compound & symmetry & system & theory & remark & result & experiment \\
\hline
BaYMn4P4 & P4/mmm, No. 123 & Se atom occupying a P lattice site (4-fold site), 1-in-16 replacement & PET-OMat-S (machine-learned potential) & - & substitution energy E_sub 0.3 eV & - \\
kesterite-type Cu2ZnSnSe4 & - & - & sX-LDA & - & calculated largest eigenvalue gap in the neighborhood of the Fermi level 0.888 eV; calculated energy of the lowest unoccupied state relative to the highest occupied state 0.888 eV & band gap = 1.0 eV \\
In3Ga3As2Sb4 & P3m1, No. 156 & neutral As on the Ga site (site 1 of 3), 36 atoms/cell & r2SCAN+D4 & doubtful & net spin magnetic moment per cell 0.216 Bohr magnetons; largest local magnetic moment (spin contribution) 0.028 Bohr magnetons & - \\
Rh8Ni6SnGe & Cmmm & - & DFT (PBEsol) & doubtful & magnetization M 0.2 Bohr magnetons per atom & - \\
IrCo & I4_1/amd, No. 141 & (001) face, d_slab = 3.7 Å & r2SCAN meta-GGA & doubtful & work function Φ 5.0 eV & - \\
RbAlO2 & I-42d, No. 122 & (110) face, d_slab = 7.9 Å & HSE06 hybrid DFT & - & calculated band gap 4.3 eV & - \\
Nb2WMoSe8 & P3m1, No. 156 & neutral Nb vacancy defect (site 2 of 2), 36 atoms/cell & vdW-DF-cx & - & density of states N(E) averaged over approximately EF ± 0.4 eV 0.392 states/eV per atom & - \\
SnGe4Si & I-4m2 & (100) surface, 6.1 Å film, hydrogen-capped & HSE06 hybrid DFT & - & calculated band gap 1.8 eV & - \\
Li2TlMnBr6 & P-1, No. 2 & (100) face, d_slab = 10.4 Å & HSEsol & - & largest local magnetic moment (spin contribution) 4.036 Bohr magnetons & - \\
Al2VO5 & Cmcm & - & MACE-MPA-0 (machine-learned potential) & - & atomic volume 10 Å³/atom & - \\
Rb2NaTlF6 & Fm-3m, No. 225 & neutral Tl on the Rb site, 40 atoms per supercell, pure elements as reference & HSE06 hybrid DFT & doubtful: it includes the strain energy of another functional's geometry & defect formation energy 2.3 eV & - \\
CoNi2CuAl4 & R-3m, No. 166 & neutral Al on the Ni site, 32 atoms per supercell, pure elements as reference & DFT (PBEsol) & - & defect formation energy 2.0 eV & - \\
Ti4N2PSb & P-6m2, No. 187 & O atom occupying a P lattice site, 1-in-4 replacement & r2SCAN meta-GGA & - & lattice parameter a 3.192 Å; c-axis lattice parameter 11.93 Å; mean distance between the dopant and its 6 nearest neighbours 2.473 Å; relative change in mean atomic volume -1.186 % & - \\
Ga3AlSb4 & Pm, No. 6 & - & r2SCANh & - & calculated largest eigenvalue gap in the neighborhood of the Fermi level 0.908 eV; calculated energy of the lowest unoccupied state relative to the highest occupied state 0.908 eV & - \\
YNi4P2 & P4_2/mnm, No. 136 & (001) face, d_slab = 7.1 Å & MVS & - & work function Φ 4.2 eV & - \\
RbBaBr3 & Pmmn, No. 59 & (100) face, d_slab = 12.2 Å & r2SCAN+rVV10 & - & conduction band minimum below the vacuum level 1.1 eV & - \\
Mg4IrPtAl2 & P-6m2, No. 187 & (11-20) face, d_slab = 6.5 Å & DFT (PBEsol) & - & specific surface energy 1.4 J/m² & - \\
VPd & Pnma & - & HISS & - & calculated band gap 0.0 eV & - \\
wadsleyite (Mg2SiO4) & Imma & Ag substituting for Si, 1 in 8 & MACE-MPA-0 (machine-learned potential) & - & substitution energy E_sub 10.1 eV & - \\
Pb2CdSeTe2 & P3m1 & (11-20) surface, 6.6 Å film & HISS & - & IP 5.4 eV & - \\
LiTlZnSe2 & C2/m, No. 12 & (010) face, d_slab = 4.1 Å & DFT-LDA & - & IP 5.2 eV & - \\
Be6NiZn & R-3m, No. 166 & Ga atom occupying a Be lattice site (next to 10 Be, 1 Ni and 3 Zn), 1-in-24 replacement & DFT (PBEsol) & - & density of states N(E) averaged over approximately EF ± 0.4 eV 0.186 states/eV per atom & - \\
CrCo2Zn2 & I4/mmm, No. 139 & neutral interstitial H atom, 25 atoms per supercell, pure elements as reference & r2SCAN+rVV10 & - & defect formation energy 0.2 eV & - \\
ZrTi3Pd12 & P4/mmm, No. 123 & neutral Zr on the Pd site (site 1 of 5), 32 atoms/cell & HSE06 hybrid DFT & - & density of states N(E) averaged over approximately EF ± 0.4 eV 0.291 states/eV per atom & - \\